## Ta$_{2}$Al (space group I4$_{1}$/amd), neutral Ta-site vacancy (VTa) (next to 4 Al and 8 Ta), simulation box of 24 atoms
BEEF-vdW results
DOS within ~0.4 eV of E$_{F}$: 0.601 states/eV per atom

## MnSn$_{2}$ (manganese distannide) (space group I4/mcm), Lu substituting for Sn (LuSn), sublattice concentration 1/16
r2SCAN+rVV10 results
remark: doubtful
substitutional energy: -1.14 eV

## scheelite-type gadolinium orthovanadate, (001)-oriented surface, film thickness 11.3 Å
hybrid DFT (HSE06) results
maximum local spin moment: 6.845 Bohr magnetons

## scheelite lithium yttrium tetrafluoride
WC results
effective mass of electrons: 0.61 m₀

## MgZn$_{2}$SSe$_{2}$ (space group I-4m2), (100)-oriented surface, film thickness 6.0 Å
HSE03 results
calculated direct gap E$_{g}$,dir: 2.965 eV

## Hf$_{2}$V$_{3}$Fe (space group R-3m), Sc substituting for Hf (Sc$_{\mathrm{Hf}}$), sublattice concentration 1/8
LAK results
DOS within ~0.4 eV of E$_{F}$: 1.076 states/eV per atom

## Pd9Sn2Bi (space group P4/mmm), Cd substituting for Sn, 12.5% Cd
DFT (PBEsol) results
DOS within ~0.4 eV of E$_{F}$: 0.315 states/eV per atom

## LuScO$_{2}$ (space group R-3m), (11-20)-oriented surface, film thickness 5.2 Å
hybrid DFT (HSE06) results
VBM depth below vacuum: 2.56 eV

## Sb$_{4}$S$_{2}$SeTe$_{3}$ (space group Cm), nanosheet, 3-layer-thick film
HISS+SOC results
calculated bandgap: 0.00 eV

## Li$_{2}$NiO$_{2}$ (space group P-3m1)
MACE-MPA-0 (machine-learned potential) results
volume per atom: 8.7 A^3/atom
measured: Li2NiO2 (Immm): volume 9.39 Å³/atom (diffraction)

## Co$_{2}$Pt$_{2}$Ni$_{5}$ (space group C2/m)
DFT (PBEsol) results
DOS within ~0.2 eV of E$_{F}$: 1.246 states/eV per atom
degree of spin polarisation around E$_{F}$: -69.09 %
G$_{Hill}$: 109.5 GPa
Hill-averaged Young's modulus: 285.3 GPa
maximum local spin moment: 1.832 Bohr magnetons
Poisson's ratio ν$_{H}$ in the Hill approximation: 0.303

## Fe$_{2}$Pt (space group Pnma), neutral Pt-site vacancy (VPt), in the iron-rich limit, using a cell of 24 atoms
DFT (PBEsol) results
formation enthalpy: 2.42 eV

## ZrWN$_{2}$ (space group P-6m2), H substituting for N (HN) (next to 2 W and 3 Zr), sublattice concentration 1/16
SG4 results
DOS within ~0.4 eV of E$_{F}$: 0.367 states/eV per atom

## Y$_{2}$Cu$_{6}$Al (space group P-3m1), Sc substituting for Y (ScY), sublattice concentration 1/6
DFT (r2SCAN) results
DOS within ~0.4 eV of E$_{F}$: 0.469 states/eV per atom

## NaGaCl4 (space group P212121)
AM05 results
calculated widest DOS gap near the Fermi level E$_{F}$: 4.497 eV
calculated occupied-unoccupied gap: 4.497 eV

## Cd3O2S (space group Cc)
r2SCAN+D3(BJ) results
calculated widest DOS gap near the Fermi level E$_{F}$: 0.423 eV
calculated occupied-unoccupied gap: 0.423 eV

## LiVSe2 (space group R3m), (11-20) surface, 10.1 Å film
DFT (LDA) results
VBM depth below vacuum: 4.94 eV

## beta-gallium monotelluride, Ta substituting for Te (TaTe), sublattice concentration 1/16
r2SCAN+D3(BJ) results
a-axis length: 4.054 Å
c lattice constant: 16.05 Å
avg. dopant–NN distance (3 neighbors): 2.666 Å
per-atom volume change ΔV/V$_{0}$: -6.286 %

## K$_{3}$GeSe$_{3}$ (space group C2/m), Ga substituting for Ge (GaGe), sublattice concentration 1/4
DFT (r2SCAN) results
a-axis length: 9.124 Å
b-axis lattice constant: 12.88 Å
c lattice constant: 8.453 Å
avg. dopant–NN distance (4 neighbors): 2.460 Å
per-atom volume change ΔV/V$_{0}$: -0.249 %

## Ca5Y3S8 (space group R-3m), neutral Ca vacancy (site 2 of 3), 32-atom cell, from the pure elements
hybrid DFT (HSE06) results
remark: doubtful: it includes the strain energy of another functional's geometry
formation enthalpy: 1.70 eV

## ordered Cd$_{0.5}$Zn$_{0.5}$O (space group R3m), neutral Zn-site vacancy (VZn) (site 2 of 2), simulation box of 32 atoms
DFT (r2SCAN) results
mean outward displacement of first-shell atoms from the defect site: 0.213 Å
maximum displacement of a host atom from its unrelaxed position: 0.228 Å

## HfCrRuAl (space group F-43m), (110)-oriented surface, film thickness 11.0 Å
mBEEF results
remark: doubtful: it includes the strain energy of another functional's geometry
surface energy per unit area: 2.37 J/m2

## B$_{4}$AsP$_{3}$ (space group P-43m)
MACE-MPA-0 (machine-learned potential) results
volume per atom: 12.2 A^3/atom

## LaFeAl4 (space group Pmma), Cd substituting for Al (next to 6 Al, 2 Fe and 4 La), 1 in 16
DFT (r2SCAN) results
DOS within ~0.4 eV of E$_{F}$: 0.601 states/eV per atom